PbSnS2 [Amm2, No. 38], +2% (001) biaxial strain, out-of-plane dimension fixed / GW (G0W0@r2SCAN) (remark: doubtful: the k-points may have missed a band edge, or a crossing of bands) / calculated minimum direct band gap: 1.564 eV
SrGeBr6 [R-3m] / GGA-PBEsol / calculated minimum direct band gap: 0.464 eV
cobalt trichloride [R-3, No. 148] / GW (G0W0@HSE06) / calculated minimum direct band gap: 4.669 eV / optical transition energy (median): 8.491 eV
Rb2AuRhF6 [Fm-3m, No. 225] / M08-SO / calculated minimum direct band gap: 6.340 eV
Hf3Si3N8 [R3, No. 146], under biaxial strain of +4.5% in the (0001) plane / HSE06@PBE / calculated minimum direct band gap: 4.000 eV
Cu4ZnHgGe2S2Se6 [Cm, No. 8], under biaxial strain of +1.5% in the (001) plane / SCAN0 / calculated minimum direct band gap: 1.521 eV
Pb2HgZnS4 [R3m] / GGA-PBEsol / calculated minimum direct band gap: 1.199 eV
CsLuCl2Br2 [R3m, No. 160] / rev-vdW-DF2 / calculated minimum direct band gap: 4.317 eV
LiH4PCO3 [P21/c] / r2SCANh / calculated minimum direct band gap: 7.618 eV
La3CuO6 [P2/m, No. 10] / PBEsol0 / calculated minimum direct band gap: 3.239 eV
zinc peroxide [Pa-3, No. 205], +3% strain applied along the [111] axis / RS-DDH / calculated minimum direct band gap: 5.181 eV
C18H10Cl2O2S2 [P-1, No. 2] / HSE06+D3 / calculated minimum direct band gap: 2.081 eV; vs measured: optical gap = 2.08 eV (295 K, optical spectroscopy)
InBiV2O8 [I-4, No. 82] / PBEsol+U / calculated minimum direct band gap: 2.275 eV
C2HCl5 [Pnma, No. 62], pressure: 1.5 GPa / r2SCAN+D3(BJ) / calculated minimum direct band gap: 4.741 eV
BeHg3S4 [P-43m], at 2 GPa / GGA-PBEsol / calculated minimum direct band gap: 0.685 eV
HgCd3Se2Te2 [R3m], -2% biaxial strain in the (10-10) plane / r2SCANh / calculated minimum direct band gap: 0.679 eV